Simulation summary

Q: What does GGA-PBEsol give for Zr2HfN3 (Immm) (on the lattice of Zr2TiN3)?
A: The N(E) within ~0.2 eV of EF is 0.296 states/eV per atom.

Task: estimate the DFT-LDA result for NbTaC2 (P4/mmm, no. 123) (same cell size and shape as VTaC2).
Answer: N(E) within ~0.2 eV of EF 0.313 states/eV per atom and mean Fermi speed 9.003 10⁵ m/s

Q: What does GGA-PBEsol give for NiAs-type chromium monoselenide (remark: not the ground state)?
A: The N(E) within ~0.2 eV of EF is 0.582 states/eV per atom, the spin polarization near the Fermi level is 37.79 % and the maximum local spin moment is 3.445 μB.
In the lab, it shows an ordered moment of 2.9 μB (powder, for Cr, in the basal plane, neutron diffraction).

Task: estimate the r²SCAN result for SmSbTe (P4/nmm, no. 129) (shear strain of +2.25% between the [110] and [001] directions).
Answer: N(E) within ~0.2 eV of EF 0.982 states/eV per atom, spin polarization near the Fermi level 56.70 % and maximum local spin moment 5.156 μB

Task: estimate the r²SCAN result for Ge2SbGaTe5 (P3m1, no. 156) (+1.2% isotropic strain within the (0001) plane) (remark: doubtful: the k-mesh, or the interpolation on it, may be too coarse).
Answer: N(E) within ~0.2 eV of EF 0.202 states/eV per atom

Task: estimate the optB88-vdW result for Cu2ZnGeTe4 (I-42m, no. 121) (under biaxial strain of +2.4% in the (001) plane, other dimensions fixed) (remark: doubtful).
Answer: N(E) within ~0.2 eV of EF 0.097 states/eV per atom

Task: estimate the GGA-PBEsol result for tungsten triselenide (Pm-3m, no. 221).
Answer: N(E) within ~0.2 eV of EF 0.683 states/eV per atom and mean Fermi speed 5.980 10⁵ m/s

Task: estimate the GGA-PBEsol result for PdNi (P-3m1, no. 164) (-3% isotropic strain within the (0001) plane).
Answer: N(E) within ~0.2 eV of EF 1.826 states/eV per atom, mean Fermi speed 2.373 10⁵ m/s, spin polarization near the Fermi level -70.11 %, maximum local spin moment 0.776 μB, strain energy 25.37 meV/atom and avg. in-plane stress (+ = tension) -11.91 GPa